orthorhombic AuCuMgPd (space group Pmmm, #47); GGA-PBEsol; Poisson's ratio ν_H in the Hill approximation: 0.315; polycrystalline P-wave velocity: 4.429 km/s; polycrystalline shear wave velocity: 2.301 km/s; elastic Debye temperature θ_D: 313.4 K
monoclinic AsCdPSn (space group Cc, #9); r²SCAN; V/N: 26.9 Å3/atom
orthorhombic CN2Nb3Ti (space group Immm, #71); MACE-MPA-0 (machine-learned potential); lowest ω_opt(Γ) (< 0 if imaginary): 145.0 cm^-1
trigonal InSSbSe2 (space group P3m1, #156); HSE06+D3(BJ); lowest ω_opt(Γ) (< 0 if imaginary): 45.42 cm^-1
Y2TeSeF2 (space group C2/m); GLLB-SC; calculated minimum direct energy gap: 2.037 eV
hexagonal AsC2Hf4Te (space group P-6m2, #187); r²SCAN; V/N: 16.6 Å3/atom
tetragonal AgCu2Te4V (space group P-42m, #111); GGA-PBEsol; V/N: 26.3 Å3/atom
α-AlAsO4; r2SCAN+rVV10; calculated minimum direct energy gap: 5.035 eV
rhombohedral AsCuGeS (space group R3m, #160); vdW-DF-cx; V/N: 20.5 Å3/atom
tetragonal ordered Mg0.5Zn0.5Te (space group P-4m2, #115), +1% (100) biaxial strain; LDA; calculated E_gap: 1.46 eV
Pt7Pd (space group Fm-3m); r²SCAN; lattice parameter a: 7.869 angstrom; density: 20.07 g/cm3; ⟨d_NN⟩: 2.782 angstrom
BaScPt2Zn (space group I-4m2); r²SCAN; formation enthalpy: -0.92 eV atom⁻¹
orthorhombic Al3CuPtRh (space group Pmm2, #25); GGA-PBEsol; polycrystalline P-wave velocity: 4.708 km/s; polycrystalline shear wave velocity: 1.735 km/s; elastic Debye temperature θ_D: 232.5 K
TiRu3C (space group Pm-3m), on the lattice of ZrRu3C; LDA; N(E) within ~0.2 eV of E_F: 0.307 states/eV per atom
monoclinic ordered In0.25Ga0.75P (space group Pm, #6), at 1.5 gigapascals; PBE0; lowest ω_opt(Γ) (< 0 if imaginary): 62.40 cm^-1
wurtzite InN; GFN1-xTB (tight binding); V/N: 17.4 Å3/atom; vs lab value: volume 15.39 Å³/atom (diffraction)
trigonal O2S2Ti3Zr (space group P3m1, #156); HSE12s; V/N: 12.5 Å3/atom
Pb2SnSTeSe (space group Imm2); LAK; calculated minimum direct energy gap: 0.955 eV
NaBiSSe (space group R3m); LDA; average electron effective mass: 0.18 m_0
CdSnZn2Te4 (space group I-4), +1.5% uniaxial strain along [001]; PBEsol+D3(BJ); V/N: 33.2 Å3/atom
CrAs2 (space group C2/m); AM05; calculated E_gap: 0.00 eV
Al3B2P3As2 (space group R3m), +1.5% biaxial strain in the (0001) plane; GGA-PBEsol; calculated minimum direct energy gap: 0.481 eV
cubic Hf3N4, under uniaxial strain of +1.5% in the [110] direction; HSE; calculated minimum direct energy gap: 1.917 eV; strain energy E_s: 2.159 meV atom⁻¹; uniaxial tensile stress (negative in compression): 4.072 GPa; vs lab value: unstrained Hf3N4 (cubic (c-Hf3N4), I-43d): band gap 1.8 eV
chalcopyrite As2SnZn, +0.5% (001) biaxial strain; r²SCAN; calculated minimum direct energy gap: 0.276 eV; vs lab value: unstrained As2SnZn (I-42d): band gap 0.75 eV
tetragonal PbSi6Sn (space group P-42m, #111); GFN1-xTB (tight binding); V/N: 25.2 Å3/atom
Zn2Ge (space group Fm-3m); HSE; formation enthalpy: 0.06 eV atom⁻¹
tetragonal Cu2PbS4Zn (space group I-42m, #121); optB88-vdW; lowest ω_opt(Γ) (< 0 if imaginary): 62.92 cm^-1
orthorhombic ordered Mg0.6Cd0.4O (space group Immm, #71); HSE; calculated minimum direct energy gap: 3.362 eV
tetragonal Cl2Kr (space group P42/mnm, #136); r2SCAN+rVV10; density: 2.044 g/cm3; ⟨d_NN⟩: 2.389 angstrom; lattice parameter a: 5.896 angstrom; unit cell dimension c: 7.231 angstrom
YNi2Ge (space group R-3m); r²SCAN; N(E) within ~0.2 eV of E_F: 0.579 states/eV per atom; mean carrier speed at the Fermi energy: 5.379 10⁵ m/s; unscreened plasma energy averaged over polarisation directions: 5.618 eV; basal-plane Drude plasma energy ħω_p: 6.251 eV; Drude ħω_p (c-axis component): 4.066 eV; ρ × λ (directional average): 9.649 10⁻¹⁶ Ω m²
NiAuSn (space group I4/mmm); r²SCAN; formation enthalpy: -0.07 eV atom⁻¹
monoclinic GaIn3SSeTe2 (space group Cm, #8); HISS; calculated E_gap: 1.50 eV